{"compound": "WCo2", "space_group": "Fd-3m, #227", "method": "MS0", "net magnetic moment μ [μ_B/atom]": 1.0}
{"compound": "MgV2S4", "space_group": "C2/m, #12", "system": "constrained to the MgV2Se4 lattice", "method": "hybrid DFT (HSE06)", "net magnetic moment μ [μ_B/atom]": 0.6}
{"compound": "DyMn2Si2", "space_group": "I4/mmm", "method": "WC", "net magnetic moment μ [μ_B/atom]": 1.0, "experiment": "saturation moment per atom = 1.31 μB (ThCr2Si2 type, powder, 4.2 K, at 20 kOe, Faraday method)"}
{"compound": "L10 NiFe", "space_group": "P4/mmm, #123", "system": "uniaxially strained by +3% along [100]", "method": "DFT (r2SCAN)", "net magnetic moment μ [μ_B/atom]": 1.8, "experiment": "unstrained Fe0.5Ni0.5 (alloy, Fm-3m): saturation moment per atom = 1.65 μB (magnetisation)"}
{"compound": "ordered Mg1.5Zn1.5Y2Mn", "space_group": "I4/mmm, #139", "method": "PBEsol+SOC", "net magnetic moment μ [μ_B/atom]": 0.5}
{"compound": "MnNi2Pt9", "space_group": "P-3m1", "method": "DFT (r2SCAN)", "net magnetic moment μ [μ_B/atom]": 0.7}
{"compound": "FeTaO4", "space_group": "I-4m2, #119", "system": "-3.6% (001) biaxial strain, out-of-plane dimension fixed", "method": "r2SCAN0", "net magnetic moment μ [μ_B/atom]": 0.0}
{"compound": "Cr3WSb8", "space_group": "P422", "system": "-3.6% biaxial strain in the (110) plane", "method": "optPBE-vdW", "net magnetic moment μ [μ_B/atom]": 0.6}
{"compound": "CaCoAuGe2", "space_group": "F222, #22", "method": "HSE12s", "net magnetic moment μ [μ_B/atom]": 0.4}
{"compound": "LiFeF4", "space_group": "Cmmm", "system": "+1.6% uniaxial strain along [100], other dimensions held", "method": "DFT (PBEsol)", "net magnetic moment μ [μ_B/atom]": 0.0}
{"compound": "Sr2Fe2OS2Cl2", "space_group": "I4/mmm", "system": "-1% uniaxial strain along [001]", "method": "DFT (r2SCAN)", "net magnetic moment μ [μ_B/atom]": 0.9}
{"compound": "KLu2FeO6", "space_group": "R-3, #148", "method": "TASK", "net magnetic moment μ [μ_B/atom]": 0.3}